According to HSE06, CaMgSe2 in P4/mmm (under biaxial strain of -1.5% in the (100) plane) has a calculated min. direct gap of 2.243 eV.
At the GGA-PBEsol level, NaYRuH6 in F-43m shows a calculated min. direct gap of 2.504 eV.
According to HSE06, ordered CdS0.25Se0.75 in I-42m has a calculated min. direct gap of 1.615 eV.
According to HSE06+D3(BJ), C2HgN2 in I-42d has a calculated min. direct gap of 6.381 eV.
According to DD-PBE0, Sr2AlNbO6 in Fm-3m (+1.6% uniaxial deformation along [110]) has a calculated min. direct gap of 5.075 eV.
At the DD-r2SCANH level, Sc2S3 in C2/m (under uniaxial strain of -2.25% in the [010] direction, other dimensions fixed) shows a calculated min. direct gap of 2.440 eV. When unstrained Sc2S3 (Fddd) is measured, the band gap is 2.8 eV.
At the HSE06 level, B2PAs in P-4m2 (at 4 GPa) shows a calculated min. direct gap of 1.975 eV.
According to LDA, orthorhombic V2O5 in Pmmn (+1% (001) biaxial strain, out-of-plane dimension fixed) has a calculated min. direct gap of 2.037 eV. When unstrained V2O5 (Pmmn) is measured, the smallest direct gap is 2.3 eV (powder, diffuse reflectance).
According to GW (G₀W₀@HSE06), In2Al2N3As in C2 has a calculated min. direct gap of 1.098 eV.
At the HSE06 level, ordered Mg0.5Hg0.5Se in P2_1/m shows a calculated min. direct gap of 1.305 eV.
At the HSE06+D3 level, BSCl in P21/m shows a calculated min. direct gap of 3.406 eV.
According to evGW0@r2SCAN, TiSi2C3 in P3m1 has a calculated min. direct gap of 2.001 eV.
At the DD-RSH-CAM level, thortveitite-type Sc2Ge2O7 (+3% (100) biaxial strain, out-of-plane dimension fixed) shows a calculated min. direct gap of 7.706 eV.
According to DD-r2SCANH, Sr5MgS6 in C2/m (+2.4% uniaxial strain along [010], other dimensions held) has a calculated min. direct gap of 4.842 eV.
According to rVV10, ordered MgS0.5Te0.5 in I-42d (under 1 GPa pressure) has a calculated min. direct gap of 2.430 eV.
At the HSE06 level, ZrPtPb in F-43m shows a calculated min. direct gap of 2.053 eV.
At the HSE06 level, LaPbO2Br in I4mm (under biaxial strain of +1% in the (001) plane) shows a calculated min. direct gap of 4.098 eV.
According to B1WC, HfSnO4 in I4_1/amd has a calculated min. direct gap of 4.045 eV.
According to r2SCAN+rVV10, Al5B2P2As5 in R3m has a calculated min. direct gap of 0.611 eV.
According to r2SCAN+D3(BJ), InGaY2N4 in R3m (+2.4% uniaxial deformation along [11-20]) has a calculated min. direct gap of 1.031 eV.
According to GGA-PBEsol, LiLa2CuO2S2 in P-4m2 (-1.6% biaxial strain in the (100) plane) has a calculated min. direct gap of 1.965 eV.
According to rVV10, Ag2ZnSiO4 in Pc (+0.5% uniaxial strain along [001]) has a calculated min. direct gap of 0.593 eV.
At the r²SCAN level, Pb3CdS2Se2 in R3m (+1.2% shear strain between [11-20] and [1-100]) shows a calculated min. direct gap of 0.866 eV.
At the M06-HF level, ordered Sc0.25Al0.75N in Amm2 (under biaxial strain of +2% in the (010) plane) shows a calculated min. direct gap of 9.648 eV.